First-principles data

| compound | space group | system | theory | result | measured |
|---|---|---|---|---|---|
| KTlO | C2/m | ε_[100] = +1.6%, uniaxial | N12 | atomic volume 24.0 Å³ per atom | unstrained KTlO (C2/m): volume 23.41 Å³/atom (diffraction) |
| MoTlOF2 | Imma | C2/m order | PBEsol+DMFT | highest long-lived on-site d-electron moment in the paramagnetic (PM) phase 0.890 μB; instantaneous d-shell moment (maximum over sites) 1.889 μB; quasiparticle mass enhancement 2.106 | - |
| WNbSeTe3 | P3m1 | +2.25% shear strain between [1-100] and [11-20] | r2SCAN+rVV10 | mean nearest-neighbour (NN) spacing 2.710 Å; minimum first-shell distance around W 2.580 Å; longest W–neighbour distance in the first coordination sphere 2.735 Å | - |
| C12H14Cl2N2O8 | P-1 | under an applied pressure of 4.5 GPa | evGW@r2SCAN | computed minimum vertical band gap 6.824 eV | - |